Computed values

Q: What does DFT-PBEsol give for monoclinic Ta2O5 (P2/m, No. 10)?
A: The calculated largest eigenvalue gap in the neighborhood of the Fermi level is 2.067 eV and the calculated E_LUMO − E_HOMO is 2.067 eV.
As measured, Ta2O5 (phase not stated) has a band gap of 3.9 eV.

Task: estimate the rigid-ion Morse (force field) result for monoclinic ZnMg2O3 (C2/m, No. 12).
Answer: V/N 9.4 Å^3/atom

Task: estimate the HSE06@PBE result for a 2D slab of orthorhombic SnSe (Pnma, No. 62) (3 layers).
Answer: calculated direct band gap 1.362 eV
In experiments on bulk SnSe (orthorhombic layered, Pnma), the smallest direct gap is 1.06 eV (single crystal, 300 K, spectroscopic ellipsometry).

Task: estimate the DFT-PBEsol result for a (11-20) slab of rhombohedral GaInO3 (R3c, No. 161) (10.5 Å film).
Answer: electron affinity (EA) 5.63 eV